cassiterite (stannic oxide), uniaxial [001] strain of -3%, laterally clamped | PET-OMat-S (machine-learned potential) | lowest optical phonon at the zone centre (negative if imaginary) -89.18 cm⁻¹
face-centered cubic nickel, +0.75% isotropic strain within the (111) plane | DFT-PBEsol | density of states within about 0.2 eV of the Fermi level 1.676 states/eV per atom | mean Fermi velocity 2.825 10⁵ m/s | spin polarisation near the Fermi level -79.55 % | largest spin moment on one atom 0.612 μB | energy relative to the unstrained cell 1.555 meV/atom | mean in-plane stress, positive in tension 3.326 GPa; vs experimental value: unstrained Ni (fcc, Fm-3m): ordered moment = 0.6 μB (for Ni, 0 K, neutron diffraction)
SnGeO2 (P4/nmm), +0.8% biaxial strain in the (001) plane | r²SCAN+rVV10 | mean electron mass 0.27 m_e
In2GaAlO6 (#187), +2% isotropic strain within the (11-20) plane | DFT-PBEsol | mean electron mass 0.22 m_e
SnOS (#198) | MACE-MPA-0+D3(BJ) (machine-learned potential) | volume 15.5 Å³/atom
HfTi2GeO8 (#8) | revPBE | calculated band gap 2.47 eV
GeSc2Se2Te2 (R3m), +2% biaxial strain in the (0001) plane | DFT (LDA) | density of states within about 0.2 eV of the Fermi level 0.244 states/eV per atom
InBiCr2O6 (#146) | PET-OMat-S (machine-learned potential) | shear modulus (Hill average) 62.90 GPa | Young's modulus (Hill average) 165.9 GPa | elastic constant C11 258.9 GPa | elastic constant C12 134.3 GPa | elastic constant C13 105.8 GPa | elastic constant C33 190.1 GPa
Ba2ZrMnO6 (#123) | r²SCAN+rVV10 (remark: not the ground state) | volume 13.2 Å³/atom
Mg2SiO4 (Fd-3m) | hybrid DFT (HSE06) | calculated band gap 6.92 eV; vs experimental value: Mg2SiO4 (forsterite, Pnma): band gap = 8.8 eV
hexagonal lanthana (#164) | DFT-PBEsol (remark: without LO-TO splitting) | top optical phonon 439 cm-1; vs experimental value: highest zone-centre phonon = 408 cm⁻¹ (single crystal, Raman spectroscopy)
MgCoO2 (#31) | LAK | largest spin moment on one atom 2.638 μB
TaC (P63mc) | DFT-PBE | volume 14.1 Å³/atom; vs experimental value: TaC (Fm-3m): volume = 11.04 Å³/atom (diffraction)
ordered Ge0.5Si0.5O2 (#5), -1.2% isotropic strain within the (001) plane | rigid-ion Morse (force field) | energy relative to the unstrained cell 1.738 meV/atom | mean in-plane stress, positive in tension -1.219 GPa
L12 Fe3Ni (#221) | DFT-PBEsol | density of states within about 0.2 eV of the Fermi level 1.415 states/eV per atom | mean Fermi velocity 2.595 10⁵ m/s | Drude plasma energy (mean over directions) 5.854 eV | resistivity times mean free path, ρλ (mean over directions) 5.562 10⁻¹⁶ Ω m²
γ-tungsten(VI) oxide | HSE06@PBE | calculated band gap 2.95 eV; vs experimental value: band gap = 2.6 eV (bulk)
Rb2PtC2 (#164) | DFT (r2SCAN) | density 4.930 g/cm³ | mean distance to the nearest neighbour 2.164 Å | lattice constant a 5.400 Å | lattice constant c 5.203 Å | mean distance from the Rb site to its 15 nearest neighbours 3.665 Å; vs experimental value: a = 5.369, c = 5.224 Å (diffraction)
LaScO3 (P3m1) | DFT-PBE | density 5.524 g/cm³ | mean distance to the nearest neighbour 2.243 Å | lattice constant a 3.730 Å | lattice constant c 17.35 Å | mean distance from the Sc site to its first shell of neighbours 2.215 Å; vs experimental value: LaScO3 (perovskite, Pnma): density = 5.786 g/cm³ (from unit-cell volume)
Nb3Co3SnGeSi2 (#6) | rev-vdW-DF2 | density of states within about 0.2 eV of the Fermi level 0.885 states/eV per atom
Cs4HFCl2 (#65) | DFT-PBE | volume 34.6 Å³/atom
CdHf5 (#189) | SevenNet-0 (machine-learned potential) | elastic constant C44 11.61 GPa | Poisson's ratio (Hill average) 0.468 | longitudinal speed of sound in a polycrystal 2.870 km/s | transverse speed of sound in a polycrystal 0.706 km/s | elastic Debye temperature 85.47 K
perovskite yttrium chromite, ferromagnetic | LAK | net moment 0.60 μB/atom
ZrGeSi2O8 (#6) | rigid-ion Morse (force field) | lowest optical phonon at the zone centre (negative if imaginary) -161.4 cm⁻¹
ZrMoGeSi3 (#38) | DFT-PBEsol | density 6.321 g/cm³ | mean distance to the nearest neighbour 2.690 Å | lattice constant a 4.642 Å | lattice constant b 4.692 Å | lattice constant c 8.300 Å | mean distance from the Zr site to its 10 nearest neighbours 2.731 Å